indium gallium magnesium oxide InGaMgO4 in No. 160; HSE; calculated direct gap Eg,dir: 3.910 eV
Ta-W-Ir compound TaW3Ir2 in No. 65; GGA-PBEsol (remark: doubtful: it relaxed to a cell whose proportions differ from the given one's by over 8%; without LO-TO splitting); highest-frequency Γ mode without LO–TO splitting: 231 cm^-1
niobium molybdenum oxide Nb2MoO8 in No. 35; HSE; me*: 1.41 m₀
Zr2As2Te in No. 71; LDA (remark: doubtful: it includes the strain energy of another functional's geometry); ΔHf: -0.79 eV atom⁻¹
cesium cadmium bismuth bromide CsCdBiBr6 in No. 163; PET-MAD-S 1.6 (machine-learned potential); Voigt–Reuss–Hill shear modulus: 4.80 GPa; Young's modulus (Voigt–Reuss–Hill average): 12.98 GPa; elastic stiffness constant C11: 25.45 GPa; elastic stiffness constant C12: 14.07 GPa; elastic stiffness constant C13: 11.86 GPa; elastic stiffness constant C33: 14.54 GPa
Ti-Fe-Co-Ir compound Ti8Fe6CoIr in No. 139; PET-OMat-S (machine-learned potential); Voigt–Reuss–Hill shear modulus: 78.57 GPa; Young's modulus (Voigt–Reuss–Hill average): 205.8 GPa; elastic stiffness constant C11: 279.9 GPa; elastic stiffness constant C12: 121.9 GPa; elastic stiffness constant C13: 131.3 GPa; elastic stiffness constant C33: 292.6 GPa
kyanite (Al2SiO5) in P-1, -2.4% biaxial strain in the (100) plane; r²SCAN; me*: 0.42 m₀
Ti4CuAl in P4/mmm, -0.75% biaxial strain in the (110) plane; EAM (force field); volume per atom: 16.6 A^3/atom
Mg-Zn compound Mg5Zn in No. 38, under biaxial strain of +1% in the (100) plane; HSE; volume per atom: 21.6 A^3/atom
Rh-Pt-Ag compound RhPt6Ag3 in No. 156; TM (remark: doubtful: it includes the strain energy of another functional's geometry); ΔHf: 0.03 eV atom⁻¹
Cu2P2O7 in No. 14; SevenNet-0 (machine-learned potential); volume per atom: 11.3 A^3/atom; vs lab value: Cu2P2O7 (C2/m): volume = 10.91 Å³/atom (diffraction)
Al4NSb3 in No. 8; BLYP; density of electronic states g(E) within roughly 0.2 eV on either side of the Fermi level: 0.138 states/eV per atom
Ge2Sb4SeTe7 in No. 6, strained +3.38% in shear between [010] and [001]; evGW@r2SCAN (remark: doubtful); calculated direct gap Eg,dir: 0.420 eV
Mn6Te5S in No. 146; r²SCAN; volume per atom: 23.2 A^3/atom
rock-salt BaO in Fm-3m; MACE-MPA-0+D3(BJ) (machine-learned potential); volume per atom: 21.3 A^3/atom
silver copper selenide AgCuSe2 in No. 14; r²SCAN; reflectance (589 nm): 49.48 %; real part of the complex refractive index at 589 nm: 1.729; k (589 nm): 2.499; real part of the complex refractive index at 193 nm: 1.643; k (193 nm): 1.799